Sb2SeCl in R-3m, #166
functional: HSE06
theoretical minimum direct band gap: 0.21 eV

AgCuZnSiSe4 in I-4
functional: AMSET without the carriers' screening of phonons (r²SCAN's bands fitted to HSE06's, with spin-orbit coupling)
relative contribution of polar optical phonons to hole scattering in the pure crystal at 300 K: 98 %
p-type power factor anisotropy at 300 K (AMSET, best-axis peak over worst-axis value at the same doping): 1.4
maximum p-type power factor along the best axis at 300 K from AMSET: 9.2 μW/(cm K²)
AMSET-predicted p-type electrical conductivity at a carrier density of 10¹⁹ cm⁻³ and T = 300 K: 63 S/cm
hole mobility at p = 10¹⁹ cm⁻³ and 300 K (AMSET): 39 cm2/V·s

orthorhombic perovskite SZO in Pnma, #62, temperature: 600
functional: HSE06
κL along c at 600 K (HSE06, phonon BTE): 2.22 W m⁻¹ K⁻¹

cobalt(II) titanate (CoTiO3) in R-3, #148
functional: r²SCAN+U
ρ_calc: 4.97 g/cm^3
ΔE vs. competing phases: -1 meV/atom
observed: density 5 g/cm³

Ca2LaBiO6 in Pc, no spin
functional: r²SCAN+rVV10
E_form: -2.66 eV per atom

mercury platinum sulfide HgPt2S3 in P-3m1, #164
functional: HSE06
theoretical bandgap: 0.00 eV

scandium arsenide Sc5As2 in C2/c, #15, (201)-oriented surface
functional: r2SCAN
surface formation energy: 1.24 J m-2

PtGaGe in F-43m
functional: r2SCAN
ρ_calc: 10.55 g/cm^3
ΔE vs. competing phases: -1 meV/atom
energy of cohesion: 4.62 eV per atom
D(EF): 0.31 per eV per atom

Sr3GeO in Pnma, temperature: 300
functional: Boltzmann equation in PET-MAD, on a structure that the potential relaxed and DFT didn't
MLIP-BTE fraction of phonon thermal conductivity arising from intermode tunneling at 300 K: 13.69 %
relative weight of the four-phonon channel in the scattering of phonons that carry heat, from MLIP-based Boltzmann transport at 300 K: 10.0 %
κ-weighted median phonon MFP (MLIP, BTE, 300 K): 10.3 nm
κL along a at 300 K (MLIP, BTE): 2.20 W m⁻¹ K⁻¹
MLIP-based phonon thermal conductivity in the b direction at 300 K from Boltzmann transport theory: 2.49 W m⁻¹ K⁻¹
lattice thermal conductivity along the c axis at 300 K (BTE, MLIP): 2.33 W m⁻¹ K⁻¹

stannite CCoTS(001) surface
functional: r2SCAN
surface formation energy: 0.46 J m-2

WO(PO4) in Pna21, #33
functional: r²SCAN+U with the gap of HSE06, with independent particles
thin-film extinction coefficient (k) at λ = 365 nm: 0.04
n_film(365 nm): 2.07

NaAlPH in P63mc, temperature: 300, mass of: Na, mass: 3.0
functional: Boltzmann equation in r²SCAN+rVV10, with Na's mass set to 3
average lattice thermal conductivity at 300 K (BTE, r2SCAN) with the atomic mass of one element changed: 10.72 W m⁻¹ K⁻¹
phonon thermal conductivity κph in the highest-κ direction at 300 K, from the Boltzmann equation with r2SCAN and a modified mass for one element: 14.38 W m⁻¹ K⁻¹
lattice thermal conductivity along the least conductive direction at 300 K (BTE, r2SCAN, one element's atomic mass modified): 3.40 W m⁻¹ K⁻¹
lattice thermal conductivity anisotropy κ_max/κ_min at 300 K with one element's mass changed (BTE, r2SCAN): 4.23
orientationally averaged lattice thermal conductivity κl at 300 K with monoisotopic elements and mass substitution on one species (Peierls–Boltzmann equation, r2SCAN): 10.73 W m⁻¹ K⁻¹
mean fractional linewidth ⟨Γ/ω⟩ at T = 300 K from the phonon BTE (r2SCAN, one element assigned a different mass): 3.25 %

tin arsenide Sn4As3 in R-3m, #166
functional: r2SCAN
theoretical bandgap: 0.00 eV
observed: band gap 0 eV (laitakarite type, a metal, no gap)

iron dititanate (FeTi2O5) in Cmcm, #63
functional: r²SCAN+U
mean free path at which the normalized cumulative κph reaches 0.5 at 300 K in r²SCAN+U BTE calculations: 54.2 nm
r2SCAN+U BTE 4ph share of heat-carrying phonon scattering at T = 300 K: 8.0 %

TiCuGeAs in P4/nmm, #129
functional: r²SCAN, from the optical spectrum
plasma frequency ωp of the free electrons: 2.85 eV

cesium tin arsenide Cs2SnAs2 in Ibam, #72
functional: r²SCANh
volume: 40.3 A^3/atom
observed: volume 39.40 Å³/atom (diffraction)

Hf3InO in Cmcm
functional: r2SCAN
width of the photon-energy interval showing hyperbolic behaviour: 0.00 eV
CIE 1976 a,b chroma: 2
lightness L*: 74.3
CIE a*: 0.00
b* (yellowness/blueness): -2
smallest principal value of ħω_p: 2.33 eV

wurtzite aluminum nitride in P63mc, #186
functional: r2SCAN
K0: 210 GPa
observed: bulk modulus 207.9 GPa (wurtzite)

intermetallic MgZrBi in P4/nmm, #129
functional: r²SCAN+rVV10, with independent particles
thin-film extinction coefficient (k) at λ = 193 nm: 2.43
n_film(193 nm): 0.94
absorber thickness for OD = 3 at λ = 193 nm: 46 nm

HfTa3C4 in Cmmm
functional: r2SCAN
ρ_calc: 14.01 g/cm^3
ΔE vs. competing phases: -2 meV/atom
energy of cohesion: 8.40 eV per atom
D(EF): 0.28 per eV per atom

ThRhCd2 in Cmcm, (010) surface
functional: r2SCAN
surface formation energy: 1.23 J m-2

melilite-type Sm2Be2GeO7
functional: r²SCAN+rVV10
shear modulus: 88 GPa
elastic modulus (E): 224 GPa

PdBr in R-3m
functional: optB86b-vdW
ρ_calc: 7.04 g/cm^3
ΔE vs. competing phases: 32 meV/atom
D(EF): 0.45 per eV per atom

intermetallic Y3Ni6Ga2 in Im-3m, #229
functional: r2SCAN
ρ_calc: 7.27 g/cm^3
ΔE vs. competing phases: -12 meV/atom
energy of cohesion: 4.70 eV per atom
D(EF): 0.64 per eV per atom

A15 V3Si in Pm-3n
functional: r2SCAN
γ_min for Γ-point modes with ω > 50 cm⁻¹: 1.16
Grüneisen parameter γ of the highest Γ-point mode: 2.05
frequency shift per unit pressure of the highest Gamma-point phonon: 3.47 cm⁻¹ per GPa
highest Γ-point phonon frequency without LO–TO splitting: 348 cm^-1
pressure derivative of the highest Raman-active phonon frequency: 2.00 cm⁻¹ per GPa
bulk modulus B under hydrostatic conditions: 205 GPa

silver gallium telluride (AgGaTe2) in I-42d, #122, temperature: 300
functional: Boltzmann equation in PBEsol
directionally averaged lattice thermal conductivity κl at 300 K from the phonon BTE with PBEsol force constants: 2.47 W m⁻¹ K⁻¹
lattice thermal conductivity along the least conductive direction at 300 K (BTE, PBEsol): 2.46 W m⁻¹ K⁻¹
κL,max/κL,min at 300 K from the PBEsol phonon BTE: 1.00
mean frequency-normalised phonon broadening at 300 K from Boltzmann transport with the PBEsol functional: 2.63 %
coherence fraction κC/κL at 300 K (PBEsol, BTE): 3.47 %
observed: thermal conductivity 1 W/(m K) (chalcopyrite, 300 K)

intermetallic Ba3Pt2 in R-3, #148
functional: r2SCAN
width of the photon-energy interval showing hyperbolic behaviour: 0.00 eV
CIE 1976 a,b chroma: 7
lightness L*: 65
CIE a*: 5
b* (yellowness/blueness): -5
smallest principal value of ħω_p: 1.79 eV

Ca4Bi2O9 in P-3c1
functional: r2SCAN
K0: 110 GPa

barium gallium germanide BaGaGe in P63/mmc, #194, (10-13)-oriented surface
functional: r2SCAN
vacuum work function: 3.05 eV

yttrium iridium germanide Y2Ir2Ge in C2/c, #15
functional: the Boltzmann equation for a metal (on r²SCAN's electron-phonon coupling, with PBEsol's spin-orbit correction)
electron mean free path λ at 300 K (r2SCAN, with any SOC correction): 2.1 nm
phonon-limited electrical resistivity at 300 K (r2SCAN, including any spin-orbit correction): 149.15 μΩ·cm
ρ(300 K) for 8 nm × 8 nm wire (r2SCAN, SOC-corrected where applicable): 143.9 μΩ·cm
electron Drude lifetime τD at T = 300 K from r2SCAN, with spin–orbit correction if any: 6.5 fs
electrical resistivity anisotropy ratio (max/min): 2.52
ρph(300 K) along the most conductive axis: 96.50 μΩ·cm

MgO in Fm-3m
functional: r²SCAN+rVV10
magnetization M: 0.00 μB per atom

intermetallic Hf3MnPt12 in P4/mmm, #123
functional: r2SCAN
E_form: -1.00 eV per atom